First-principles data

YAlB₄ (space group Pbam, orthorhombic) by r2SCAN -> modulus of rigidity (G) 160 GPa, elastic modulus 371 GPa
Li₂CrO₃ (space group Fddd, orthorhombic) by HSE06 -> calculated VBM–CBM gap 2.55 eV
rhombohedral perovskite lanthanum manganite, transition: Curie by r2SCAN -> ΔE (magnetically ordered → spin-disordered) 148 meV per spin, proportion of spin magnitude preserved under magnetic disorder 97 %, P(spin-disordered) − P(spin-ordered) -0.6 GPa
bilayer Ruddlesden-Popper Sr₃Mo₂O₇ by r²SCAN, with faces that a learned potential relaxed and DFT didn't -> E_f (5 nm NP, from slabs relaxed by MLIP, not DFT) -2.558 eV atom⁻¹
Rb2CoGaS4 (space group C2) by r2SCAN -> net magnetic moment μ 0.00 μ_B/atom
FrPb₂FeO₆ (space group Pm, monoclinic) by r²SCAN+U -> heat of formation -1.29 eV atom⁻¹
LiNi₂O₄ (space group R3̄m, rhombohedral), element: Ni by PBEsol+U+V (U and V by linear response) -> maximum local magnetic moment (PBEsol+U+V) 1.66 μ_B
LuPaO4 (space group Pmmn) by r2SCAN -> net magnetic moment μ 0.00 μ_B/atom
Zr2NiPd (space group Amm2) by r2SCAN -> calculated VBM–CBM gap 0.00 eV
AgCuF₆ (space group R3̄, rhombohedral) by r²SCAN+rVV10 -> V/N 11.9 Å^3/atom
CrVSiO₅ (space group C2/c, monoclinic) by r²SCAN+U -> heat of formation -2.70 eV atom⁻¹
LaNi₂B₂ (space group C2/c, monoclinic) by r2SCAN -> mass density 7.03 g/cm^3, decomposition energy ΔE_d (compound minus competing phases) 21 meV/atom, E_coh per atom 5.60 eV atom⁻¹, N(E_F) 0.48 per eV per atom
HfVF₈ (space group Cccm, orthorhombic) by HSE06 -> calculated minimum vertical gap between the valence and conduction bands 4.04 eV
MnInGaO₄ (space group R3m, rhombohedral) by r²SCAN+U -> mass density 5.96 g/cm^3, decomposition energy ΔE_d (compound minus competing phases) 24 meV/atom
Ru₂B₃ (space group P6₃/mmc, hexagonal) by r2SCAN -> modulus of rigidity (G) 190 GPa, elastic modulus 475 GPa
cubic perovskite caesium lead iodide by rev-vdW-DF2 -> heat of formation -0.99 eV atom⁻¹; vs lab value: CsPbI3 (Pnma): formation enthalpy -538.9 kJ/mol, or -1.117 eV/atom (solution calorimetry in DMSO)
TiCl₂ (titanium dichloride) (space group P3̄m1, trigonal) by rev-vdW-DF2 -> heat of formation -1.62 eV atom⁻¹; vs lab value: formation enthalpy -515 kJ/mol (CdI2 type)
MgMnO₃ ilmenite by r²SCAN+rVV10 -> net magnetic moment μ 0.00 μ_B/atom
YAuZn (space group P6₃/mmc, hexagonal) by PBE -> net magnetic moment μ 0.00 μ_B/atom
BaCaGa4O8 (space group Imm2) by r2SCAN -> mass density 4.97 g/cm^3, decomposition energy ΔE_d (compound minus competing phases) -10 meV/atom, E_coh per atom 5.20 eV atom⁻¹
MnSe (space group Cc) by r2SCAN -> heat of formation -0.86 eV atom⁻¹; vs lab value: MnSe (α, Fm-3m): formation enthalpy -174.2 kJ/mol (298.15 K, weighted average of high-temperature measurements, vapour pressure and emf)
Sr3Ru2Tc2O12 (space group P-4) by r2SCAN -> net magnetic moment μ 0.00 μ_B/atom
NaLa2(CO3)3F (space group P-6m2) by DD-r²SCANH with spin-orbit coupling -> offset of the lowest direct gap above the band gap computed with DD-r²SCANH 0.00 eV
MgPt(CN)₂ (space group P6₃/mmc, hexagonal) by r2SCAN -> net magnetic moment μ 0.00 μ_B/atom